Computed values

Within Boltzmann equation in r2SCAN, TiPdPb (F-43m) (temperature: 300) is found to have a BTE-calculated mean phonon thermal conductivity κ_ph at room temperature using the r²SCAN functional of 9.08 W/(m K), a minimum over directions of the lattice thermal conductivity κ_l at room temperature from r2SCAN Boltzmann transport of 9.08 W/(m K), a highest-to-lowest directional ratio of lattice thermal conductivity κ_l at room temperature obtained by solving the BTE with r2SCAN force constants of 1.00, a mean relative spectral width of the phonon modes at room temperature from Boltzmann transport theory at the r²SCAN level of 1.10 % and a relative coherence contribution to the lattice thermal conductivity at room temperature (BTE, r2SCAN) of 1.00 %.

Within Boltzmann equation in r2SCAN+rVV10, HfS₃ (P2₁/m) (temperature: 300) is found to have a BTE-calculated mean phonon thermal conductivity κ_ph at room temperature using the r²SCAN functional of 12.57 W/(m K), a vdW-corrected r2SCAN phonon thermal conductivity κ_ph in the direction of poorest heat conduction at room temperature of 1.60 W/(m K), a highest-to-lowest directional ratio of lattice thermal conductivity κ_l at room temperature obtained by solving the BTE with r2SCAN force constants of 15.46, a mode-averaged phonon linewidth normalized by frequency at room temperature in r2SCAN with van der Waals corrections of 1.2 % and a relative coherence contribution to the lattice thermal conductivity at room temperature (BTE, r2SCAN) of 1.00 %.

Be₂SiO₄ (I4̄2d) (temperature: 300) was studied in Boltzmann equation in r2SCAN, where its BTE-calculated mean phonon thermal conductivity κ_ph at room temperature using the r²SCAN functional equals 85.18 W/(m K), its minimum over directions of the lattice thermal conductivity κ_l at room temperature from r2SCAN Boltzmann transport equals 84.30 W/(m K), its highest-to-lowest directional ratio of lattice thermal conductivity κ_l at room temperature obtained by solving the BTE with r2SCAN force constants equals 1.02, its mean relative spectral width of the phonon modes at room temperature from Boltzmann transport theory at the r²SCAN level equals 0.31 % and its relative coherence contribution to the lattice thermal conductivity at room temperature (BTE, r2SCAN) equals 0.72 %.

Within Boltzmann equation in r2SCAN, GaS (P2/m) (temperature: 300) is found to have a BTE-calculated mean phonon thermal conductivity κ_ph at room temperature using the r²SCAN functional of 10.18 W/(m K), a lattice thermal conductivity along the least conductive direction at room temperature (r2SCAN) of 4.99 W/(m K), a ratio of the largest to the smallest principal lattice thermal conductivity at room temperature calculated with r2SCAN of 3.4, a mode-averaged phonon linewidth normalized by frequency at room temperature with the r2SCAN meta-GGA of 0.9 % and a relative coherence contribution to the lattice thermal conductivity at room temperature (BTE, r2SCAN) of 1.34 %. In experiments on GaS (P63/mmc), the thermal conductivity is 10 W/(m K) (single crystal, in the basal plane, 295 K, steady-state heat flow).

Within Boltzmann equation in r2SCAN, ZnRh2O4 (Fd-3m) (temperature: 300) is found to have a BTE-calculated mean phonon thermal conductivity κ_ph at room temperature using the r²SCAN functional of 52.62 W/(m K), a minimum over directions of the lattice thermal conductivity κ_l at room temperature from r2SCAN Boltzmann transport of 52.62 W/(m K), a highest-to-lowest directional ratio of lattice thermal conductivity κ_l at room temperature obtained by solving the BTE with r2SCAN force constants of 1.00, a mean relative spectral width of the phonon modes at room temperature from Boltzmann transport theory at the r²SCAN level of 0.34 % and a relative coherence contribution to the lattice thermal conductivity at room temperature (BTE, r2SCAN) of 0.78 %.

Within Boltzmann equation in r2SCAN, ZnPtO₂ (P4₂/mmc) (temperature: 300) is found to have a BTE-calculated mean phonon thermal conductivity κ_ph at room temperature using the r²SCAN functional of 31.18 W/(m K), a minimum over directions of the lattice thermal conductivity κ_l at room temperature from r2SCAN Boltzmann transport of 14.50 W/(m K), a highest-to-lowest directional ratio of lattice thermal conductivity κ_l at room temperature obtained by solving the BTE with r2SCAN force constants of 2.73, a mean relative spectral width of the phonon modes at room temperature from Boltzmann transport theory at the r²SCAN level of 0.53 % and a relative coherence contribution to the lattice thermal conductivity at room temperature (BTE, r2SCAN) of 0.69 %.

Within Boltzmann equation in r2SCAN, ordered Mg₀.₅Zn₀.₅S (P4̄m2) (temperature: 300) is found to have a BTE-calculated mean phonon thermal conductivity κ_ph at room temperature using the r²SCAN functional of 17.54 W/(m K), a lattice thermal conductivity along the least conductive direction at room temperature (r2SCAN) of 15.0 W/(m K), a highest-to-lowest directional ratio of lattice thermal conductivity κ_l at room temperature obtained by solving the BTE with r2SCAN force constants of 1.25, a mean relative spectral width of the phonon modes at room temperature from Boltzmann transport theory at the r²SCAN level of 0.96 % and a relative coherence contribution to the lattice thermal conductivity at room temperature (BTE, r2SCAN) of 0.52 %.

Within Boltzmann equation in r2SCAN, Cs₄KGeAs₃ (Pnma) (temperature: 300) is found to have a BTE-calculated mean phonon thermal conductivity κ_ph at room temperature using the r²SCAN functional of 0.25 W/(m K), a minimum over directions of the lattice thermal conductivity κ_l at room temperature from r2SCAN Boltzmann transport of 0.20 W/(m K), a highest-to-lowest directional ratio of lattice thermal conductivity κ_l at room temperature obtained by solving the BTE with r2SCAN force constants of 1.40, a mode-averaged phonon linewidth normalized by frequency at room temperature with the r2SCAN meta-GGA of 6.7 % and a wave-like tunneling fraction of the lattice thermal conductivity at room temperature calculated with r2SCAN of 52 %.

Ag₂BeSiTe₄ (I4̄) (temperature: 300) was studied in Boltzmann equation in r2SCAN, where its BTE-calculated mean phonon thermal conductivity κ_ph at room temperature using the r²SCAN functional equals 1.59 W/(m K), its minimum over directions of the lattice thermal conductivity κ_l at room temperature from r2SCAN Boltzmann transport equals 1.44 W/(m K), its highest-to-lowest directional ratio of lattice thermal conductivity κ_l at room temperature obtained by solving the BTE with r2SCAN force constants equals 1.16, its mean relative spectral width of the phonon modes at room temperature from Boltzmann transport theory at the r²SCAN level equals 2.75 % and its relative coherence contribution to the lattice thermal conductivity at room temperature (BTE, r2SCAN) equals 5.79 %.

Within Boltzmann equation in r2SCAN, GaSbO₄ (P2₁/c) (temperature: 300) is found to have a BTE-calculated mean phonon thermal conductivity κ_ph at room temperature using the r²SCAN functional of 19.95 W/(m K), a minimum over directions of the lattice thermal conductivity κ_l at room temperature from r2SCAN Boltzmann transport of 16.66 W/(m K), a highest-to-lowest directional ratio of lattice thermal conductivity κ_l at room temperature obtained by solving the BTE with r2SCAN force constants of 1.56, a mean relative spectral width of the phonon modes at room temperature from Boltzmann transport theory at the r²SCAN level of 1.10 % and a relative coherence contribution to the lattice thermal conductivity at room temperature (BTE, r2SCAN) of 1.77 %.

Bi₃Cu₉Cd₃SnS₁₃ (R3) (temperature: 300) was studied in Boltzmann equation in r2SCAN, where its BTE-calculated mean phonon thermal conductivity κ_ph at room temperature using the r²SCAN functional equals 0.79 W/(m K), its minimum over directions of the lattice thermal conductivity κ_l at room temperature from r2SCAN Boltzmann transport equals 0.78 W/(m K), its highest-to-lowest directional ratio of lattice thermal conductivity κ_l at room temperature obtained by solving the BTE with r2SCAN force constants equals 1.06, its mode-averaged phonon linewidth normalized by frequency at room temperature with the r2SCAN meta-GGA equals 4.5 % and its wave-like tunneling fraction of the lattice thermal conductivity at room temperature calculated with r2SCAN equals 27 %.

CoAl(BO₃)₂ (P2₁/c) (temperature: 300, grain: 20) was studied in Boltzmann equation in r2SCAN, where its BTE-calculated mean phonon thermal conductivity κ_ph at room temperature using the r²SCAN functional equals 42.07 W/(m K), its minimum over directions of the lattice thermal conductivity κ_l at room temperature from r2SCAN Boltzmann transport equals 36.68 W/(m K), its highest-to-lowest directional ratio of lattice thermal conductivity κ_l at room temperature obtained by solving the BTE with r2SCAN force constants equals 1.23, its mean relative spectral width of the phonon modes at room temperature from Boltzmann transport theory at the r²SCAN level equals 0.48 %, its relative coherence contribution to the lattice thermal conductivity at room temperature (BTE, r2SCAN) equals 1.12 % and its r2SCAN orientationally averaged lattice thermal conductivity κ_lat for 20 nm grains at room temperature equals 12.0 W/(m K).

CuSi₂O₅ (Pnma) (temperature: 300) was studied in Boltzmann equation in r2SCAN (remark: without scattering by spins), where its BTE-calculated mean phonon thermal conductivity κ_ph at room temperature using the r²SCAN functional equals 6.60 W/(m K), its lattice thermal conductivity along the least conductive direction at room temperature (r2SCAN) equals 1.99 W/(m K) and its ratio of the largest to the smallest principal lattice thermal conductivity at room temperature calculated with r2SCAN equals 6.7.

Zr₃NiAl₂N (Fd3̄m) (temperature: 300) was studied in Boltzmann equation in r2SCAN (remark: without scattering by electrons; metallic, and in good metals electrons carry most of the heat; the lattice part leaves out scattering by electrons, so may be too high), where its BTE-calculated mean phonon thermal conductivity κ_ph at room temperature using the r²SCAN functional equals 11.42 W/(m K), its minimum over directions of the lattice thermal conductivity κ_l at room temperature from r2SCAN Boltzmann transport equals 11.42 W/(m K) and its highest-to-lowest directional ratio of lattice thermal conductivity κ_l at room temperature obtained by solving the BTE with r2SCAN force constants equals 1.00.

Within Boltzmann equation in r2SCAN, ZnAl₂GeN₄ (I4̄2m) (temperature: 300) is found to have a BTE-calculated mean phonon thermal conductivity κ_ph at room temperature using the r²SCAN functional of 79.05 W/(m K), a lattice thermal conductivity along the least conductive direction at room temperature (r2SCAN) of 73.56 W/(m K), a ratio of the largest to the smallest principal lattice thermal conductivity at room temperature calculated with r2SCAN of 1.1, a mode-averaged phonon linewidth normalized by frequency at room temperature with the r2SCAN meta-GGA of 0.4 % and a relative coherence contribution to the lattice thermal conductivity at room temperature (BTE, r2SCAN) of 0.23 %.

SnGeTeS (R3m) (temperature: 300) was studied in Boltzmann equation in r2SCAN+rVV10, where its BTE-calculated mean phonon thermal conductivity κ_ph at room temperature using the r²SCAN functional equals 1.97 W/(m K), its minimum over directions of the lattice thermal conductivity κ_l at room temperature from r2SCAN Boltzmann transport equals 1.16 W/(m K), its highest-to-lowest directional ratio of lattice thermal conductivity κ_l at room temperature obtained by solving the BTE with r2SCAN force constants equals 2.04, its mean relative spectral width of the phonon modes at room temperature from Boltzmann transport theory at the r²SCAN level equals 3.59 % and its relative coherence contribution to the lattice thermal conductivity at room temperature (BTE, r2SCAN) equals 9.30 %.